Tl2Co3F8 [C2/m]
functional: r²SCAN+U+rVV10
net moment: 0.7 μB per atom

SrRhO3 [Cmcm]
functional: r²SCAN
net moment: 0.2 μB per atom

EuY3Se4 [Pmmm]
functional: r²SCAN
net moment: 0.0 μB per atom

Ba2AmOsO6 [Fm-3m]
functional: r²SCAN
net moment: 0.3 μB per atom

Ag3SnCl2F6 [C2/m]
functional: r²SCAN
net moment: 0.0 μB per atom

Ca2LaZn2 [Cmcm]
functional: r²SCAN
net moment: 0.0 μB per atom

CuMn10N8 [C2/m]
functional: r²SCAN
net moment: 0.0 μB per atom

ScZrAl2 [Pmmm]
functional: r²SCAN
net moment: 0.0 μB per atom

K2Ag2NpS4 [C2/m]
functional: r²SCAN
net moment: 0.0 μB per atom

Cs2TlTiBr6 [P-1]
functional: r²SCAN+U+rVV10
net moment: 0.1 μB per atom

FeSO4 [Pnma]
functional: r²SCAN+U
net moment: 0.0 μB per atom

CsMn2SnCl8 [P-3]
functional: r²SCAN+U+rVV10
net moment: 0.8 μB per atom

K4Fe3F12 [C2/m]
functional: r²SCAN+U
net moment: 0.3 μB per atom
experimental value: K4Fe3F12 (R-3m): net moment 0.285 μB/atom (at 10 K, by magnetisation and neutron diffraction, on a powder)

CsSrCrF6 [Imma]
functional: r²SCAN+U
net moment: 0.0 μB per atom

Rb2CdUTe4 [P2/m]
functional: r²SCAN+rVV10
net moment: 0.2 μB per atom

Rb2UTe4 [I4/mmm]
functional: r²SCAN+rVV10
net moment: 0.0 μB per atom

MnZn5 [P4/mmm]
functional: r²SCAN
net moment: 0.6 μB per atom

La2CoSi [Amm2]
functional: r²SCAN
net moment: 0.0 μB per atom

Ba2CeBiO6 [R-3]
functional: r²SCAN
net moment: 0.0 μB per atom

Y2Cu2O5 [Pnma]
functional: r²SCAN
net moment: 0.0 μB per atom

Sc5Ga2Bi [I4/mcm]
functional: r²SCAN
net moment: 0.3 μB per atom

La4Ag3Si [P4/mmm]
functional: r²SCAN
net moment: 0.1 μB per atom

Ti8CoPd3 [P4/mmm]
functional: r²SCAN
net moment: 0.0 μB per atom

C11H8Cl2CuN2O [P-1]
functional: r²SCAN+rVV10
net moment: 0.0 μB per atom